Simulation summary

Task: estimate the SevenNet-0 (machine-learned potential) result for AgCa2GaTe4 (space group I-42m) (remark: without LO-TO splitting).
Answer: ω_max(Γ) 191 cm-1

Task: estimate the OFR2 result for SrPtPb6 (space group No. 123).
Answer: near-Fermi-level density of states (DOS, window half-width ≈ 0.2 eV) 0.488 states/eV per atom

Q: What does MACE-MPA-0 (machine-learned potential) give for HfV2C2 (space group No. 166)?
A: The Voigt–Reuss–Hill shear modulus is 100.9 GPa, the E_VRH is 261.4 GPa, the c11 is 380.4 GPa, the c12 is 97.03 GPa, the c13 is 141.3 GPa and the c33 is 396.3 GPa.

Task: estimate the DFT (PBEsol) result for MnCuGa2 (space group No. 123).
Answer: magnetic moment per atom 0.59 Bohr magnetons per atom

Task: estimate the DD-r2SCANH result for MgMnTeO6 (space group P312) (at 2 GPa) (remark: not the ground state).
Answer: maximum atom-resolved spin moment 2.901 μB

Q: What does DFT (r2SCAN) give for Nb6CrOsRu4 (space group No. 71)?
A: The E_f is -0.22 eV/atom.

Q: What does TM give for LiPrS2 (space group No. 166)?
A: The spin polarization around the Fermi energy is 100 % and the maximum atom-resolved spin moment is 1.909 μB.

Q: What does r2SCAN+D3(BJ) give for C24H15F6O8PTe8 (space group P-1) (remark: doubtful: the cell is unstable against strain in DFT)?
A: The Voigt–Reuss–Hill shear modulus is 5.84 GPa, the E_VRH is 15.59 GPa and the Poisson's ratio from the Hill-averaged bulk and shear moduli is 0.335.

Task: estimate the TASK result for PuRh2Si2 (space group No. 139) (+3% biaxial strain in the (100) plane, other dimensions held) (remark: not the ground state).
Answer: magnetic moment per atom 1.16 Bohr magnetons per atom

Task: estimate the DFT (r2SCAN) result for Au6ZnGa (space group No. 65) (+0.75% shear strain between [010] and [100]).
Answer: ⟨dNN⟩ 2.758 Å, minimum first-shell distance around Zn 2.710 Å and longest Zn–neighbour distance in the first coordination sphere 3.073 Å

Q: What does rev-vdW-DF2 give for W3ZrS7Te (space group No. 156) (+0.8% biaxial strain in the (0001) plane)?
A: The near-Fermi-level density of states (DOS, window half-width ≈ 0.4 eV) is 0.170 states/eV per atom, the strain energy Es is 1.749 meV per atom and the average in-plane stress (tensile positive) is 1.860 GPa.

Q: What does DFT (r2SCAN) give for TiSe (space group No. 62) (-3.6% biaxial strain in the (001) plane)?
A: The average volume per atom is 16.8 Å^3/atom.
As measured, unstrained TiSe (Pnma) has a volume of 17.56 Å³/atom (diffraction).

Task: estimate the DFT (LDA) result for wurtzite ZnTe (-2% uniaxial strain along [11-20]).
Answer: orientationally averaged effective hole mass (harmonic average) 0.226 mₑ, strain energy Es 2.235 meV per atom and applied uniaxial stress (σ > 0 for tension) -1.295 GPa
Measurements on unstrained ZnTe (phase not stated) find a hole mass of 0.6 m_e (300 K, zincblende and wurtzite not distinguished).

Task: estimate the TASK result for Fe3InCd2 (space group No. 123).
Answer: near-Fermi-level density of states (DOS, window half-width ≈ 0.2 eV) 0.465 states/eV per atom, spin polarization around the Fermi energy -53.57 % and maximum atom-resolved spin moment 3.128 μB

Task: estimate the DFT (r2SCAN) result for Ti2Ni4CdGa (space group No. 123).
Answer: average volume per atom 13.2 Å^3/atom

Task: estimate the hybrid DFT (HSE06) result for KHgBr3 (space group No. 221).
Answer: calculated bandgap energy 0.00 eV